First-principles data

Task: estimate the r2SCAN+U, at 300 K with vibrations result for Ca1 Mn4 O5 (P-1).
Answer: vibrationally corrected r²SCAN+U equilibrium volume at 300 K 11.66 Å^3/atom

Experimentally, MnSiO3 (P-1) has a volume of 11.60 Å³/atom (diffraction).
Q: What does r2SCAN+U, at 300 K with vibrations give for pyroxmangite (manganese metasilicate) (P-1)?
A: The vibrationally corrected r²SCAN+U equilibrium volume at 300 K is 11.71 Å^3/atom.

Task: estimate the r2SCAN+U, at 300 K with vibrations result for As1 La1 O6 Ti1 (P6_322).
Answer: vibrationally corrected r²SCAN+U equilibrium volume at 300 K 12.76 Å^3/atom

Task: estimate the r2SCAN+U, at 300 K with vibrations result for Cu1 O5 Ti2 (C2/c).
Answer: vibrationally corrected r²SCAN+U equilibrium volume at 300 K 10.73 Å^3/atom